| Formula | Symmetry | Case | Functional | Remark | Result | lab value |
|---|---|---|---|---|---|---|
| In2AsP | P-4m2 | - | PBEsol | - | lattice parameter a 4.230 Å; lattice parameter c 5.979 Å | - |
| CuPt-ordered Ga0.5Al0.5As | - | As_i[0], supercell of 28 atoms | SCAN | - | cell spin magnetic moment 1 Bohr magnetons; maximum spin magnetic moment on a single atom 0.141 Bohr magnetons | - |
| Mn2V2O7 | C2/m | - | optB86b-vdW | - | maximum spin magnetic moment on a single atom 4.010 Bohr magnetons | Mn2V2O7 (alpha, triclinic, P-1): ordered moment = 5.19 μB (single crystal, for Mn, 4 K, single-crystal neutron diffraction refinement) |
| CdZnS2 | P3m1 | - | PBEsol | - | lattice parameter a 3.938 Å; lattice parameter c 6.529 Å | - |
| TaKO3 | R-3 | - | BLYP | doubtful | electron band mass 2.95 m_e | TaKO3 (perovskite, Pm-3m): electron mass = 0.69 m_e |
| hexagonal CrSi2(0001) surface | - | 10.5 Å thick film | PBEsol | - | specific surface energy 2.14 J/m2 | - |
| Sn2GeSi | P3m1 | - | MACE-MPA-0 (machine-learned potential) | - | elastic constant C44 15.39 GPa | - |
| YScN2 | P4/nmm | (100) surface, 8.4 Å film | r²SCAN | - | calculated lowest direct band-gap energy E_dir 0.213 eV | - |
| WCaBa2O6 | I4/m | Vac_O[0] (6-fold site), relative to the pure elements, supercell of 30 atoms | PBEsol | - | formation energy E_f 6.05 eV | - |
| Zn3Hg3Se5Te | P3m1 | - | LAK | doubtful: it includes the strain energy of another functional's geometry | ΔH_f -0.40 eV/atom | - |
| InAl2GaO6 | R3 | - | PBE | - | electron band mass 0.28 m_e | - |
| Ga5InN6 | Cm | - | PET-MAD-S 1.6 (machine-learned potential) | - | mean atomic volume 12.0 Å³/atom | - |